First-principles data

TaW7 (No. 123) | EAM (force field) | volume per atom: 16.1 A^3/atom
ordered Cd0.5Zn0.5S (No. 156), -1% biaxial strain in the (0001) plane | PBE0@PBE | calculated band gap: 3.10 eV
Sn3O4 (P21/c), -1.5% biaxial strain in the (100) plane | r²SCAN+rVV10 | strain energy Es: 4.535 meV per atom | average in-plane stress (tensile positive): -2.757 GPa
SrAuO2 (C2/m), -0.5% uniaxial strain along [010] | MS-B86bl | calculated band gap: 1.76 eV
SnTeS4 (No. 10), +3% shear strain between [100] and [010] | HSE06+D3 | mean nearest-neighbour (NN) spacing: 2.578 Å | shortest Sn–neighbor distance in the first coordination shell: 2.565 Å | largest Sn–ligand distance in the first coordination shell: 2.571 Å
MgSc3Ru6Ni2 (R3m) | DFT (PBEsol) | DOS near EF (about ±0.4 eV): 0.848 states/eV per atom
BaSrScFeO6 (No. 216), on the lattice of BaSrLaFeO6 | WC | largest atomic spin magnetic moment: 2.304 Bohr magnetons
MnFe4Co3 (Pmm2) | HSEsol (remark: doubtful: it relaxed to a cell whose proportions differ from the given one's by over 8%) | DOS near EF (about ±0.2 eV): 0.172 states/eV per atom | electron spin polarization in an energy window around EF: 19.11 % | largest atomic spin magnetic moment: 3.722 Bohr magnetons
Mg2SiO4 (No. 164), -1.5% uniaxial strain along [1-100] | PET-OMAD-S (machine-learned potential) | volume per atom: 10.4 A^3/atom; vs experiment: unstrained Mg2SiO4 (Pnma): volume = 10.37 Å³/atom (295 K, diffraction)
Mo2CrTaN4 (No. 164), on the lattice of Mo2CrRuN4 | optB88-vdW | DOS near EF (about ±0.2 eV): 0.469 states/eV per atom
Hf5SnN8 (No. 216) | PET-OMAD-S (machine-learned potential) (remark: without LO-TO splitting) | highest Γ-point phonon frequency: 790 1/cm
CdMoF6 (No. 148), -1.6% biaxial strain in the (0001) plane | HSE06 hybrid DFT (remark: doubtful: it relaxed to a cell whose proportions differ from the given one's by over 8%) | volume per atom: 16.3 A^3/atom
Cr6AlP (No. 200) | r²SCAN+rVV10 | volume per atom: 11.2 A^3/atom
HfZr3S3Se5 (No. 8), +1.5% shear strain between [010] and [100] | rev-vdW-DF2 | calculated band gap: 0.30 eV
Ni3Sn-type Ti3In, +0.5% biaxial strain in the (0001) plane | PET-OMat-S (machine-learned potential) | volume per atom: 18.3 A^3/atom
ordered Sc4.5In1.5N (No. 164) | PET-MAD-S 1.6 (machine-learned potential) | bulk modulus K: 82 GPa
Y3Lu3Ta2O14 (No. 5) | r²SCAN+rVV10 | conduction-band effective mass: 1.21 m₀
Cd2Hg4S5Se (No. 156) | PET-OMat-S (machine-learned potential) | modulus of rigidity (Hill average): 16.24 GPa | Hill-averaged Young's modulus: 43.82 GPa | C11: 71.43 GPa | C12: 41.09 GPa | C13: 32.27 GPa | C33: 82.12 GPa
Ba2Fe3O5 (No. 71) | r2SCAN meta-GGA | enthalpy of formation: -1.95 eV atom⁻¹
Ba2FeTaO6 (No. 123) | PBEsol+DMFT (remark: not the ground state) | largest persistent d-electron local moment in the paramagnet: 4.646 Bohr magnetons | maximum short-time (τ = 0) d-shell moment: 4.681 Bohr magnetons
BaPbGe2O6 (No. 225) | r2SCAN meta-GGA | volumetric mass density: 8.309 g/cm^3 | mean nearest-neighbour (NN) spacing: 2.102 Å | lattice constant a: 7.765 Å | mean Ba-site bond distance (CN = 12): 2.745 Å
NaGeBi (P63mc) | GAM | DOS near EF (about ±0.2 eV): 0.129 states/eV per atom
NpAsTe (No. 129) | DFT (PBEsol) | lattice constant a: 4.055 Å | c: 8.694 Å | volumetric mass density: 10.21 g/cm^3 | mean nearest-neighbour (NN) spacing: 2.965 Å; vs experiment: a = 4.23, c = 8.982 Å (ZrSiS type)
Sc4GeTe3 (Cmmm), Immm order with 42% unlike pairs | r2SCAN meta-GGA | enthalpy of formation: -1.28 eV atom⁻¹
Nb2P (No. 62) | DFT (PBEsol) | DOS near EF (about ±0.4 eV): 0.610 states/eV per atom
SnZrSe2Te2 (No. 8) | rev-vdW-DF2 | volume per atom: 29.4 A^3/atom
LuCu2Si (Cmcm), +2% biaxial strain in the (100) plane, other dimensions held | PET-OMat-S (machine-learned potential) | strain energy Es: 8.581 meV per atom | average in-plane stress (tensile positive): 4.243 GPa
IrCo2PtSi4 (No. 47) | PBEsol+SOC | DOS near EF (about ±0.2 eV): 0.550 states/eV per atom | largest atomic spin magnetic moment: 0.492 Bohr magnetons | largest single-atom μ_orb (magnitude): 0.009 Bohr magnetons
ScPtCuGa (No. 216) | OFR2 (remark: doubtful: it includes the strain energy of another functional's geometry) | enthalpy of formation: -0.70 eV atom⁻¹
perfluoronaphthalene (C10F8), at 0.5 GPa | HSE06+D3(BJ) (remark: without LO-TO splitting) | highest Γ-point phonon frequency: 1728 1/cm
Zr8Cr (No. 139) | DFT (PBEsol) | volume per atom: 20.8 A^3/atom
TlCaSbCl6 (No. 149), on the lattice of CsCaSbCl6 | TASK | calculated band gap: 4.50 eV